Compound, Symmetry, System, Theory, Remark, Result, experiment
NaLiTa2O6, R32, -, PBEsol, -, ρ_calc 7.178 g/cm³; average nearest-neighbor distance 2.020 angstrom; a 5.356 angstrom; lattice parameter c 13.62 angstrom; average Na-site bond length (12 nearest neighbors) 2.742 angstrom, -
ordered GaP₀.₅As₀.₅, R3m, R3m order with 12% unlike pairs, PBE, -, calculated band-gap energy 0.62 eV, "GaP0.5As0.5 (alloy, F-43m): band gap = 2.0 eV (300 K)"
O3-type NaRuO₂, -, -, PBE, -, lowest optical phonon frequency at Γ (imaginary shown as negative) 172.3 cm⁻¹, -
BaCaHf₂O₆, Fm3̄m, -, PBE, doubtful, hole effective mass (harmonic mean over directions) 1.289 m_e, -